Computed values

- As4Ca3Ni3O16 (space group No. 14): r2SCAN+U volume 13 Å³ per atom
- Ag7Pd3 (space group No. 12): DFT-r2SCAN volume 16 Å³ per atom
- Fe17O18 (space group No. 2): r2SCAN+U volume 10 Å³ per atom
- Fe3NZr3 (space group No. 227): DFT-r2SCAN volume 15 Å³ per atom
- C16H14Cl2Mo2N6O5 (space group No. 2): r2SCAN+rVV10 volume 12 Å³ per atom [experiment: volume 11.96 Å³/atom (180 K, diffraction)]
- AuSc2Si3 (space group No. 69): DFT-r2SCAN volume 18 Å³ per atom
- CoN3RbU (space group No. 11): DFT-r2SCAN volume 18 Å³ per atom
- ScCu5Sn2 (space group P4/mmm): DFT-r2SCAN volume 15 Å³ per atom
- Al6CoGe2 (space group No. 189): DFT-r2SCAN volume 16 Å³ per atom
- AlN2Ti4Zn (space group No. 187): DFT-r2SCAN volume 13 Å³ per atom
- Tm5Pt4 (space group Pnma): DFT-r2SCAN volume 22 Å³ per atom
- Bi2FePd9 (space group No. 123): DFT-r2SCAN volume 16 Å³ per atom
- CsCuAlF6 (space group Imma): DFT-r2SCAN volume 14 Å³ per atom
- Pt9SnTi2 (space group No. 123): DFT-r2SCAN volume 15 Å³ per atom
- CaCoHf2N4 (space group No. 63): DFT-r2SCAN volume 12 Å³ per atom
- Ba2CsPaS5 (space group No. 71): r2SCAN+rVV10 volume 33 Å³ per atom
- GaSc2Zr (space group No. 123): DFT-r2SCAN volume 21 Å³ per atom
- Cs2RuI2F4 (space group C2/m): r2SCAN+rVV10 volume 28 Å³ per atom
- GeLa8P3Te4 (space group No. 166): r2SCAN+rVV10 volume 31 Å³ per atom
- Au4Cu5Pt (space group No. 123): DFT-r2SCAN volume 14 Å³ per atom
- Sr2Ag3Al5 (space group Ibam): DFT-r2SCAN volume 22 Å³ per atom
- ClDy2IS2 (space group No. 25): r2SCAN+rVV10 volume 30 Å³ per atom
- Cs2F6NaPr (space group No. 225): DFT-r2SCAN volume 20 Å³ per atom
- Pt3Sr (space group No. 166): DFT-r2SCAN volume 19 Å³ per atom